Calculated properties

Formula; Symmetry; Case; Theory; Remark; Result; lab value
KScIn2Br6; R3; at 3 GPa; HSE06 hybrid DFT; -; calculated E_gap 3.27 eV; -
Cd5HgSe4Te2; P3m1; -; SOGGA; -; lowest zone-centre optic mode frequency (negative when imaginary) 18.68 cm-1; -
Rb2SBr4; I4/mmm, #139; -; DFT (PBEsol); -; ΔHf -1.14 eV per atom; -
MgZnSnO4; Cm, #8; -; DFT (PBEsol); doubtful: two programs disagree under PBEsol; atomic volume 12.7 Å3/atom; -
V2CrMn; Fm-3m, #225; -; r2SCAN meta-GGA; -; ΔHf -0.06 eV per atom; -
SrAg4Ge3; P4/mmm; -; DFT (PBEsol); -; average DOS within approximately ±0.2 eV of the Fermi level 0.364 states/eV per atom; -
ZnCd3Ta2Pd18; I4mm; -; HSE06 hybrid DFT; -; ΔHf -0.53 eV per atom; -
BaSrCuO2F2; Cmcm; -; r2SCAN meta-GGA; -; Debye temperature from elastic constants 373.2 K; -
Al3Mo2Cu; P4/mmm, #123; -; PET-OMat-S (machine-learned potential); -; incompressibility 133 GPa; -
In3GaN4; R-3m; at 7.5 GPa; HSE06 hybrid DFT; -; volume change -3.320 %; -
ZnSnAs2; Amm2; -; DFT (PBEsol); -; atomic volume 25.1 Å3/atom; ZnSnAs2 (I-42d): volume = 25.04 Å³/atom (diffraction)
Fe3PtPd4; Pmmm, #47; on the lattice of Fe3PtNi4; DFT (PBEsol); -; "average nearest-neighbour interatomic distance 2.479 Å; average nearest-neighbor distance at the 12-coordinate Pd site 2.529 Å"; -
HfZr2CrC4; P-1; P-1 order; PBEsol+DMFT; -; "largest lasting magnetic moment of any d shell in the paramagnetic regime 1.507 Bohr magnetons; largest instantaneous d-electron local moment 2.356 Bohr magnetons; ratio of the quasiparticle effective mass to the band mass 2.826"; -
Ca2Cu3PdGe2P2; C2; +0.8% biaxial strain in the (001) plane; r2SCAN meta-GGA; -; "average DOS within approximately ±0.2 eV of the Fermi level 0.255 states/eV per atom; strain energy Es 0.949 meV/atom; average in-plane stress (σxx + σyy)/2 (tensile > 0) 1.256 GPa"; -
Co2N; Pbcn, #60; -; r2SCAN meta-GGA; -; "average DOS within approximately ±0.4 eV of the Fermi level 0.956 states/eV per atom; energy relative to the Pnnm phase 4.30 meV/atom"; -
TaTi2O6; P312, #149; -; SevenNet-l3i5 (machine-learned potential); -; ΔHf -2.86 eV per atom; -
Ni2CoSi; F-43m; -; PBEsol+DMFT; -; "largest lasting magnetic moment of any d shell in the paramagnetic regime 0.350 Bohr magnetons; largest instantaneous d-electron local moment 1.410 Bohr magnetons; ratio of the quasiparticle effective mass to the band mass 1.601"; -
Co2PtNi3; P3m1, #156; -1.2% biaxial strain in the (0001) plane; DFT (PBEsol); -; atomic volume 11.3 Å3/atom; -
Fe2Au6Li; C2/m, #12; on the lattice of Fe2Au6Cu; DFT (PBEsol); -; "average nearest-neighbour interatomic distance 2.665 Å; average nearest-neighbor distance at the 12-coordinate Li site 2.764 Å"; -
AgRuNi2C; P4/mmm, #123; -; MACE-MPA-0 (machine-learned potential); -; lowest zone-centre optic mode frequency (negative when imaginary) 87.05 cm-1; -
CsScS2; P63/mmc, #194; -; HSE06 hybrid DFT; -; "lattice parameter along the a axis 3.878 Å; length of lattice vector c 15.84 Å; D_calc 3.895 g/cm^3; average nearest-neighbour interatomic distance 2.825 Å"; -
Ba2PtCu; R3m; -2.25% biaxial strain in the (0001) plane, other dimensions held; HSE06 hybrid DFT; -; calculated E_gap 0.00 eV; -
Zr2InGe; P4/mmm; on the lattice of Ti2InGe; DFT (PBEsol); -; "optical reflectivity at a wavelength of 589 nm 63.92 %; 589 nm refractive index 2.692; optical extinction coefficient at a wavelength of 589 nm 4.027; 193 nm refractive index 1.608; optical extinction coefficient at a wavelength of 193 nm 2.694"; -
FeCoPd4Si10; C2/m, #12; -; PET-OMat-S (machine-learned potential); without LO-TO splitting; top zone-centre optical mode 448 cm-1; -
PtMn; P4/mmm, #123; +3% biaxial strain in the (100) plane; DFT-LDA; -; largest local spin magnetic moment μ_spin 3.386 Bohr magnetons; unstrained PtMn (tetragonal, P4/mmm): ordered moment = 4.3 μB (for Mn, 290 K)
Ag5Cu2Au; Amm2, #38; -; MACE-MPA-0 (machine-learned potential); -; atomic volume 16.6 Å3/atom; -
TiRh2Al5; Cm, #8; +0.8% uniaxial strain along [001]; DFT (PBEsol); -; "average DOS within approximately ±0.2 eV of the Fermi level 0.527 states/eV per atom; strain energy Es 0.485 meV/atom; uniaxial stress (tension positive) 1.257 GPa"; -
FeCoNi6B4; Amm2; at 12 GPa; optB88-vdW; -; net magnetic moment μ 0.21 μB/atom; -
Na2CdSiSe4; I-42m, #121; -; DD-r2SCANH; -; "threshold energy for strong absorption (10 per micrometer) 4.000 eV; optical reflectivity at a wavelength of 589 nm 13.90 %; 589 nm refractive index 2.189; optical extinction coefficient at a wavelength of 589 nm 0.000; 193 nm refractive index 2.158; optical extinction coefficient at a wavelength of 193 nm 1.156"; -
Fe10SnPb; C2/m, #12; -; WC; -; net magnetic moment μ 1.95 μB/atom; -
Mg2GeO4; P-3m1, #164; -; PBEsol+D3; -; hole effective mass (harmonic mean over directions) 4.806 m₀; -
Pt3Te2; R32, #155; +1.5% biaxial strain in the (11-20) plane; PET-OMat-S (machine-learned potential); -; "strain energy Es 4.325 meV/atom; average in-plane stress (σxx + σyy)/2 (tensile > 0) 2.059 GPa"; -